{"formula": "RbScTiV2O8", "sg": "Cm", "xc": "r²SCAN+U", "ΔHf [eV atom⁻¹]": -2.92}
{"formula": "Cu₂₁OTe₁₆", "sg": "Pm", "xc": "DFT (r2SCAN)", "ΔHf [eV atom⁻¹]": -0.07}
{"formula": "ilmenite-type TiSnO₃", "sg": "R3̄", "xc": "HSE06+D3", "ΔHf [eV atom⁻¹]": -2.41}
{"formula": "LaOSe", "sg": "I4₁/acd", "xc": "DFT (r2SCAN)", "ΔHf [eV atom⁻¹]": -2.84}
{"formula": "CuHgInTe₃", "sg": "P222₁", "xc": "hybrid DFT (HSE06)", "ΔHf [eV atom⁻¹]": -0.38}
{"formula": "AlCr₁₂Rh₇O₄₈", "sg": "P1", "xc": "r²SCAN+U", "ΔHf [eV atom⁻¹]": -1.52}
{"formula": "Sn(SO₄)₂ (tin(IV) sulfate)", "sg": "P3̄", "xc": "r²SCAN+rVV10", "ΔHf [eV atom⁻¹]": -1.50, "experimental value": "Sn(SO4)2 (phase not stated): formation enthalpy = -393.4 kcal/mol (single crystal, 298 K)"}
{"formula": "Ti₂NbN₄", "sg": "Cmmm", "xc": "DFT (PBEsol)", "ΔHf [eV atom⁻¹]": -1.31}
{"formula": "Bi₂WO₆ (bismuth tungstate)", "sg": "C2/c", "xc": "DFT (r2SCAN)", "ΔHf [eV atom⁻¹]": -1.81, "experimental value": "Bi2WO6 (Pca21): formation enthalpy = -1441 kJ/mol (oxide-melt solution calorimetry)"}
{"formula": "TiVAl4B12", "sg": "P6mm", "xc": "DFT (r2SCAN)", "ΔHf [eV atom⁻¹]": -0.34}
{"formula": "Zn₂GaAl", "sg": "R3̄m", "xc": "r²SCAN+rVV10", "ΔHf [eV atom⁻¹]": 0.06}
{"formula": "PuNbO₅", "sg": "C2/m", "xc": "DFT (r2SCAN)", "ΔHf [eV atom⁻¹]": -2.90}
{"formula": "LaSeS", "sg": "P2₁/c", "xc": "DFT (r2SCAN)", "ΔHf [eV atom⁻¹]": -2.10}
{"formula": "PON", "sg": "I41/a", "xc": "DFT (r2SCAN)", "ΔHf [eV atom⁻¹]": -1.27, "experimental value": "PON (alloy, I-42d): formation enthalpy = -371.7 kJ/mol (298 K, high-temperature solution calorimetry in sodium molybdate melt)"}
{"formula": "LuSi₃O", "sg": "P3̄m1", "xc": "r²SCAN+rVV10", "ΔHf [eV atom⁻¹]": -1.39}
{"formula": "YBi (yttrium bismuthide)", "sg": "P6̄m2", "xc": "DFT (r2SCAN)", "ΔHf [eV atom⁻¹]": -0.88, "experimental value": "YBi (NaCl type, Fm-3m): formation enthalpy = -44 kcal/mol"}